Computed values

monoclinic TaWGeSi₃ [Cm, monoclinic]
functional: DFT-LDA
calculated bandgap: 0.0 eV

cubic NiTa₂ [Fm-3m, cubic]
functional: SevenNet-0 (machine-learned potential)
enthalpy of formation: 0.2 eV/atom

Ga2AsP [P-4m2], 3 + 3 superlattice
functional: GFN1-xTB (tight binding)
elastic Debye temperature θ_D: 315.2 K

hexagonal hafnium nitride [P6₃/mmc, hexagonal]
functional: DFT (PBE)
mean atomic volume: 12 A^3/atom
experimental value: HfN (Fm-3m): volume 11.53 Å³/atom (diffraction)

tungsten disulfide, 2D sheet, parallel-stacked bilayer, S on top of W
functional: PW91
remark: doubtful
E_vac − E_CBM: 4.0 eV

triclinic MgZnSi₂S₆ [P1, triclinic], 1:1 superlattice
functional: PET-OMAD-S+D3(BJ) (machine-learned potential)
shear modulus (VRH average): 17.33 GPa
modulus of elasticity (Hill average): 45.02 GPa
maximum zone-centre phonon frequency ω_max of the modelled cell: 614.9 1/cm
Poisson's ratio (Voigt–Reuss–Hill average): 0.299
longitudinal sound velocity v_l (polycrystalline): 4.656 km/s
polycrystalline transverse sound velocity: 2.493 km/s

tetragonal TiVCN [P4/mmm, tetragonal]
functional: DFT (PBE)
average DOS within approximately ±0.4 eV of the Fermi level: 0.532 states/eV per atom

tetragonal In₂PSb [P-4m2, tetragonal]
functional: PBEsol+D3
enthalpy of formation: -0.1 eV/atom

Ni2SnBi [P-3m1], 2 + 2 superlattice
functional: r2SCAN meta-GGA
mean atomic volume: 18 A^3/atom

tetragonal Fe₂Co₃Ni₃ [P-4m2, tetragonal]
functional: DFT (PBE)
mean atomic volume: 11 A^3/atom

cubic Tl₂TeCl₆ [Fm-3m, cubic]
functional: HSE06 hybrid DFT
calculated bandgap: 3.1 eV

Eu4SeSTe2 [P4/mmm], 1 + 1 superlattice
functional: DFT (PBEsol)
magnetization M: 3.5 μB per atom

orthorhombic Ba₃SrBiSb [Imm2, orthorhombic], 1:1 superlattice
functional: MACE-MPA-0 (machine-learned potential)
enthalpy of formation: -0.8 eV/atom

orthorhombic InGaPAs [Pmm2, orthorhombic], 3:3 superlattice
functional: r2SCAN meta-GGA
density: 4.986 g cm⁻³
average nearest-neighbor distance: 2.481 Å
cell parameter a: 4.075 Å
unit-cell parameter b: 4.083 Å
c-axis length: 17.44 Å
mean bond length at the In site for 4-fold coordination: 2.572 Å

trigonal PdCuSnBi [P3m1, trigonal]
functional: r2SCAN meta-GGA
mean atomic volume: 21 A^3/atom

tetragonal Pt₂NiPdSi₂ [P-4m2, tetragonal], 2:2 superlattice
functional: DFT (PBEsol)
enthalpy of formation: -0.6 eV/atom